Computed values

Task: estimate the HSE06 result for TiLi<sub>2</sub>Cs<sub>2</sub>Te<sub>4</sub> in P2.
Answer: computed electronic band gap 1.97 eV

Task: estimate the r2SCAN result for the Cd<sub>2</sub>SeTe (010) surface in Pmn2<sub>1</sub> (film thickness 8.9 Å).
Answer: electron affinity (EA) 4.02 eV

Q: What does PBEsol give for the cubic PdSe<sub>2</sub> (001) surface (film thickness 12.5 Å)?
A: The work function Φ is 4.86 eV.
Experiment gives PdSe2 (puckered pentagonal layered, Pbca) a work function of 4.88 eV (film, 20 layers, Kelvin probe force microscopy).

Q: What does rev-vdW-DF2 give for HfZrAl in P63/mmc?
A: The bulk modulus K is 109 GPa.

Q: What does HISS+SOC give for a 2D sheet of Bi<sub>2</sub>PbS<sub>4</sub> in R-3m (layer count 2)?
A: The computed electronic band gap is 0.97 eV.

Task: estimate the r2SCAN result for V<sub>Cs</sub><sup>0</sup> in PtRbCsC<sub>2</sub> in P3m1 (vs. pure elements, 30 atoms/cell).
Answer: formation enthalpy 1.93 eV

Q: What does PBEsol give for Pt substituting for Pd (site 1 of 4) in NbPd9Ag2 in P4/mmm (1 in 18)?
A: The mean density of states in a window of roughly ±0.4 eV centred on E<sub>F</sub> is 0.844 states/eV per atom.

Task: estimate the HSE06 result for LaNbO4 in P2/c.
Answer: formation energy from the elements -3.27 eV per atom

Q: What does HSE06 give for In<sub>3</sub>MgLa<sub>3</sub>Sr in R3m?
A: The computed electronic band gap is 0.00 eV.

Q: What does PET-OMat-S (machine-learned potential) give for NiPtFe<sub>2</sub> in I-4m2?
A: The c<sub>44</sub> is 92.46 GPa, the Voigt-Reuss-Hill Poisson ratio ν<sub>VRH</sub> is 0.336, the polycrystalline P-wave velocity is 4.705 km/s, the polycrystalline transverse sound velocity is 2.341 km/s and the θ<sub>D</sub> from elastic constants is 335.4 K.

Q: What does LDA give for Cu<sub>2</sub>PdSc<sub>4</sub>Mg in R-3m (remark: doubtful: it includes the strain energy of another functional's geometry)?
A: The formation energy from the elements is -0.32 eV per atom.

Q: What does r2SCAN give for Fe6CoNi5Pt2 in Amm2?
A: The total magnetic moment per atom is 1.72 μ_B/atom.